formula & symmetry & case & functional & remark & result & measured \\
\hline
T′-phase neodymium copper oxide & - & based on the r2SCAN crystal structure & r2SCAN with independent particles and r2SCAN's gap & - & high-frequency dielectric constant ε$_{∞}$ 7.30 & - \\
wurtzite indium mononitride & - & - & GGA-PBEsol & - & lattice parameter a 3.536 angstrom; c lattice constant 5.712 angstrom & a = 3.538, c = 5.703 Å (wurtzite) \\
strontium iron arsenide & I4/mmm & - & rev-vdW-DF2 & - & atomic volume 18.4 Å³ per atom & volume = 19.04 Å³/atom (diffraction) \\
Ti2GeC MAX phase & P63/mmc & - & PBE0 & - & T$_{D}$ 642 K & Debye temperature = 625 K (211 MAX phase, calorimetric) \\
NdB4 & P4/mbm & - & HSE06+D3 & - & lattice parameter a 7.143 angstrom; c lattice constant 4.066 angstrom & a = 7.22, c = 4.103 Å (295 K, powder XRD) \\
δ-tantalum(III) nitride & - & - & vdW-DF2 & - & formation energy from the elements -0.70 eV per atom & TaN (phase not stated): formation enthalpy = -58.2 kcal/mol (298 K) \\
KIO4 & I41/a & - & revPBE & - & lattice parameter a 6.022 angstrom; c lattice constant 13.786 angstrom & a = 5.726, c = 12.607 Å (single crystal, 297 K, single-crystal X-ray diffraction) \\
dwornikite (NiSO$_{4}$·H$_{2}$O) & - & - & B3LYP & - & calculated band-gap energy 5.25 eV & - \\
ReB4 & P63/mmc & - & r2SCANh & - & lattice parameter a 2.918 angstrom; c lattice constant 10.774 angstrom & a = 2.93, c = 10.815 Å (hexagonal, puckered boron layers linked by B2 dumbbells, 300 K, synchrotron powder XRD) \\
rocksalt baria & Fm$\bar{3}$m & - & r2SCANh & without LO-TO splitting & ω$_{max}$(Γ) 110 cm⁻¹ & highest zone-centre phonon = 146 cm⁻¹ (infrared TO mode) \\
NiAs-type PtPb & - & - & vdW-DF3-opt2 & - & formation energy from the elements -0.20 eV per atom & formation enthalpy = -69 kJ/mol, or -0.36 eV per atom (give or take 0.034, by direct synthesis calorimetry) \\
wurtzite cadmium(II) selenide & P6$_{3}$mc & - & revPBE & - & bulk modulus 40 GPa & bulk modulus = 53 GPa \\
RbSn$_{2}$Br$_{5}$ & I4/mcm & - & rev-vdW-DF2 & - & lattice parameter a 8.358 angstrom; c lattice constant 14.536 angstrom & a = 8.433, c = 14.735 Å (tetragonal, (NH4)Pb2Br5 type, 295 K, neutron powder diffraction) \\
Ru$_{3}$Sn$_{7}$ & Im$\bar{3}$m & - & r2SCAN+D3 & - & atomic volume 20.4 Å³ per atom & volume = 20.46 Å³/atom (293 K, diffraction) \\
chromous fluoride & P2$_{1}$/c & - & PBE0 & - & calculated band-gap energy 4.76 eV & - \\
chromium heminitride & P$\bar{3}$1m & - & BEEF-vdW & - & formation energy from the elements -0.31 eV per atom & formation enthalpy = -30.5 kcal/mol (298 K) \\
LaNi & Cmcm & - & HSEsol & - & lattice parameter a 3.748 angstrom; lattice parameter b 10.906 angstrom; c lattice constant 4.313 angstrom & a = 3.907, b = 10.81, c = 4.396 Å (on the paper's own axes) \\
tetragonal erbium(III) phosphate & - & - & r2SCANh & without LO-TO splitting & ω$_{max}$(Γ) 1083 cm⁻¹ & highest zone-centre phonon = 1058 cm⁻¹ (295 K, micro-Raman) \\
Rh$_{2}$VSn & I4/mmm & - & GGA-PBE & - & lattice parameter a 4.082 angstrom; c lattice constant 7.394 angstrom & a = 4.062, c = 7.291 Å (diffraction) \\
uranium tetraboride & P4/mbm & - & vdW-DF3-opt2 & - & atomic volume 9.7 Å³ per atom & volume = 9.96 Å³/atom (diffraction) \\
KV$_{4}$O$_{10}$ & Cmcm & - & revPBE+D3 & - & atomic volume 13.4 Å³ per atom & volume = 13.26 Å³/atom (diffraction) \\
lithium nitrate & R$\bar{3}$c & - & HSEsol & - & formation energy from the elements -1.04 eV per atom & formation enthalpy = -483.2 kJ/mol (hexagonal, 298 K) \\
TlTaS$_{3}$ & Pnma & - & r2SCAN-L & - & atomic volume 23.9 Å³ per atom & volume = 22.97 Å³/atom (diffraction) \\
β-Ti$_{3}$Au & Pm$\bar{3}$n & - & RPBE & - & lattice parameter a 5.154 angstrom & a = 5.097 Å (A15) \\
Ni$_{2}$TiIn & Fm$\bar{3}$m & - & r2SCAN+D3 & - & spin magnetic moment μ$_{S}$ on the nickel atom 0.00 μ_B; spin magnetic moment μ$_{S}$ on the titanium atom 0.00 μ_B & - \\
YbFe$_{2}$O$_{4}$ & R$\bar{3}$m & - & r2SCAN+rVV10, corrected for spin-orbit coupling & - & formation energy from the elements -2.30 eV per atom & - \\
α-CsCl & Pm-3m & - & r2SCAN0 & - & ε(0) 7.2 & static permittivity = 7.2 (infrared reflectivity oscillator fit) \\
rocksalt rubidium iodide & Fm$\bar{3}$m & - & r2SCAN+rVV10 & - & lattice parameter a 7.303 angstrom & a = 7.34 Å \\
tetragonal thallium indium telluride & I4/mcm & - & HSE & - & formation energy from the elements -0.47 eV per atom & - \\
cubic strontium dichloride & - & geometry: r2SCAN-rVV10 & HSE & on the structure from r²SCAN+rVV10 & high-frequency dielectric constant ε$_{∞}$ 2.76 & electronic permittivity = 2.7 (fluorite, 80 K) \\
RbInS$_{2}$ & C2/c & - & GGA-PBE & - & formation energy from the elements -0.97 eV per atom & - \\
perovskite KNiF3 & Pm-3m & - & BLYP & - & spin magnetic moment μ$_{S}$ on the nickel atom 1.56 μ_B & ordered moment = 2.2 μB (perovskite, for Ni) \\